Calculated properties

Calculations on a neutral vacancy on the S sublattice (next to 2 Ge and 1 Sn) in a sheet of Sn<sub>2</sub>GeS<sub>2</sub>Se<sub>4</sub> (27-atom simulation cell) with DFT-HSE06 (remark: doubtful) yield an electron affinity χ of 4.72 eV.

Calculations on a sheet of MoTe2 with DFT-PBE yield an electron affinity χ of 3.68 eV.

With r2SCAN+rVV10, we obtain for ordered Mg<sub>0.5</sub>Cd<sub>0.5</sub>S(11-20) surface (space group P3m1) (t<sub>film</sub> = 10.2 Å) an electron affinity χ of 3.65 eV.

With HSE06@PBE, we obtain for a sheet of CdI2-type MgI2 (space group P-3m1) (2 layers) an electron affinity χ of 2.40 eV.

With DFT-PBE, we obtain for In<sub>2</sub>GaP<sub>2</sub>As(010) surface (space group Imm2) (t<sub>film</sub> = 8.3 Å) an electron affinity χ of 4.07 eV.

With PBE+D3(BJ), we obtain for a sheet of α-SnO (space group P4/nmm) (2 layers) an electron affinity χ of 3.49 eV. In the lab, SnO (P4/nmm) shows an electron affinity of 3.8 eV (printed film about 4 nm thick, UPS).

Calculations on a nanosheet of ordered W<sub>0.5</sub>Mo<sub>0.5</sub>O<sub>2</sub>Br<sub>2</sub> (space group Pm) (layer number N = 1) with HSE06@PBE yield an electron affinity χ of 5.40 eV.

Calculations on a nanosheet of alpha-germanium selenide (space group Pnma) (thickness of 3 layers) with HSE06@PBE yield an electron affinity χ of 3.43 eV. Experimentally, GeSe (Pnma) has an electron affinity of 4.27 eV (ionisation energy less the band gap).